First-principles data

[DFT-PBE] cesium silver indium bromide [I4/mmm]: lattice parameter a = 7.928 Å, lattice constant c = 11.21 Å
[DFT-PBEsol] yttrium scandium nitride (YSc2N3) [P-3m1]: lattice parameter a = 3.253 Å, lattice constant c = 7.967 Å, density ρ = 5.023 g/cm³, mean nearest-neighbour distance = 2.285 Å, shortest interatomic distance = 2.267 Å
[DFT-PBEsol] barium disilicide [P6/mmm]: lattice parameter a = 4.093 Å, lattice constant c = 5.004 Å; vs experimental value: a = 4.39, c = 4.83 Å (diffraction)
[DFT-PBEsol] SrCaSi [Pnma]: lattice parameter a = 7.979 Å, unit-cell parameter b = 4.891 Å, lattice constant c = 9.016 Å, density ρ = 2.941 g/cm³, mean nearest-neighbour distance = 3.085 Å, shortest interatomic distance = 3.008 Å; vs experimental value: a = 8.108, b = 4.944, c = 9.17 Å (single crystal, single-crystal X-ray diffraction, on the paper's own axes)
[DFT-PBEsol] magnesium zinc oxide (MgZn5O6) [P3m1], fluorine at the oxygen position (F_O) (site 2 of 6), 1 in 18: lattice parameter a = 3.263 Å, lattice constant c = 15.71 Å, average distance from the dopant site to its 4 nearest neighbors = 2.185 Å, relative variation of the volume per atom = 1.790 %
[DFT-PBEsol] ordered PbTe0.5S0.5 [P4/mmm]: lattice parameter a = 4.389 Å, lattice constant c = 6.212 Å
[DFT-r2SCAN] Al5BN6 [R3], silicon at the boron position (Si_B), 1 in 4: lattice parameter a = 5.256 Å, lattice constant c = 14.68 Å, average distance from the dopant site to its 4 nearest neighbors = 1.771 Å, relative variation of the volume per atom = 2.013 %
[DFT-PBE] InGaPAs [Pmm2]: lattice parameter a = 4.109 Å, unit-cell parameter b = 4.136 Å, lattice constant c = 5.885 Å
[DFT-r2SCAN] calcium copper phosphide (CaCuP) [P63/mmc]: lattice parameter a = 4.011 Å, lattice constant c = 7.892 Å, density ρ = 4.066 g/cm³, mean nearest-neighbour distance = 2.558 Å, shortest interatomic distance = 2.316 Å; vs experimental value: a = 4.055 Å (X-ray diffraction)
[DFT-PBEsol] Cd2SbTaAs4 [Pmm2], S substituting for As (next to 2 Cd and 2 Sb), 1 in 16: lattice parameter a = 4.219 Å, unit-cell parameter b = 8.616 Å, lattice constant c = 5.971 Å, relative variation of the volume per atom = -2.113 %
[DFT-PBEsol] ordered Sc0.75In0.25N [R-3m], oxygen at the nitrogen position (O_N) (next to 3 In and 3 Sc), 25% O: lattice parameter a = 3.199 Å, lattice constant c = 31.39 Å, average distance from the dopant site to its 6 nearest neighbors = 2.346 Å, relative variation of the volume per atom = 0.465 %
[DFT-PBEsol] intermetallic CoFe [P-3m1], nickel at the cobalt position (Ni_Co), under +1.5% of biaxial strain in the (0001) plane, 25% Ni (remark: not the ground state): lattice parameter a = 2.485 Å
[DFT-PBEsol] Cs2AgSbCl6 double perovskite [Fm-3m]: lattice parameter a = 10.57 Å, density ρ = 3.987 g/cm³, mean nearest-neighbour distance = 2.859 Å, average nearest-neighbor distance around Cs (CN = 12) = 3.736 Å; vs experimental value: a = 10.664 Å (213 K, diffraction)
[rev-vdW-DF2] WMo3Se3Te5 [P3m1]: lattice parameter a = 3.446 Å, lattice constant c = 27.38 Å
[DFT-PBE] TiNbC2 [R-3m], B substituting for C, 1 in 14: lattice parameter a = 3.132 Å, lattice constant c = 15.28 Å, average distance from the dopant site to its 6 nearest neighbors = 2.243 Å, relative variation of the volume per atom = 0.664 %
[PBE+D3(BJ)] WSSe [P3m1]: lattice parameter a = 3.213 Å, lattice constant c = 24.90 Å
[PBE+D3(BJ)] ordered Bi2S1.5Se1.5 [C2/m]: lattice parameter a = 18.90 Å, unit-cell parameter b = 4.072 Å, lattice constant c = 7.044 Å, density ρ = 7.212 g/cm³, mean nearest-neighbour distance = 2.809 Å, angle β between the conventional lattice vectors a and c = 96.77 deg
[DFT (LDA)] Sn2GeSiO8 [C2/m]: lattice parameter a = 8.981 Å, unit-cell parameter b = 5.963 Å, lattice constant c = 4.512 Å, density ρ = 6.407 g/cm³, mean nearest-neighbour distance = 1.850 Å, angle β between the conventional lattice vectors a and c = 91.05 deg
[r²SCAN+D3(BJ)] trigonal selenium, substitutional iodine dopant (I_Se), 1 in 27: lattice parameter a = 4.309 Å, lattice constant c = 5.136 Å, average distance from the dopant site to its 2 nearest neighbors = 2.756 Å, relative variation of the volume per atom = 2.165 %
[DFT-r2SCAN] SnGe2SiO8 [C2/m], Cl substituting for O (next to 2 Ge and 1 Si), 6.25% Cl: lattice parameter a = 9.409 Å, unit-cell parameter b = 5.867 Å, lattice constant c = 4.673 Å, average distance from the dopant site to its 3 nearest neighbors = 2.377 Å, relative variation of the volume per atom = 11.27 %
[DFT-PBEsol] intermetallic TaW6 [C2/m]: lattice parameter a = 10.03 Å, unit-cell parameter b = 3.171 Å, lattice constant c = 7.090 Å, density ρ = 19.10 g/cm³, mean nearest-neighbour distance = 2.730 Å, angle β between the conventional lattice vectors a and c = 98.15 deg
[DFT-PBEsol] antiperovskite La3AlC: lattice parameter a = 5.131 Å
[DFT-PBEsol] tungsten ditelluride, phosphorus at the tellurium position (P_Te) in a sheet, 1 in 24: lattice parameter a = 3.473 Å, vertical distance between the top and bottom atoms = 3.812 Å, average distance from the dopant site to its 3 nearest neighbors = 2.437 Å, relative variation of the area per atom = -0.866 %
[DFT-PBEsol] GeSi2 [P-3m1]: lattice parameter a = 3.905 Å, lattice constant c = 9.540 Å